| compound | space group | case | theory | volume [Å³ per atom] | expt. |
|---|---|---|---|---|---|
| MoZn | I4/mmm, no. 139 | -2% (100) biaxial strain | HSE06 | 14.5 | - |
| YCu2GeP | I4mm, no. 107 | - | PBEsol | 15.6 | - |
| NbAl8 | I4/mmm, no. 139 | - | MS2 | 16.3 | - |
| TiRu2MoN4 | P-3m1, no. 164 | at p = 6 GPa | mBEEF | 9.7 | - |
| C10H6Ga2F4N4 | C2/m | - | rVV10 | 11.8 | - |
| FePt6Ag | P4/mmm, no. 123 | - | PBEsol | 14.8 | - |
| AlBN2 | P-6m2, no. 187 | - | r2SCAN+rVV10 | 12.2 | - |
| C10H10Br4 | P21/c, no. 14 | at p = 2 GPa | r2SCAN+D3(BJ) | 11.2 | C10H10Br4 (P21/c) at ambient pressure: volume 12.87 Å³/atom (298 K, diffraction) |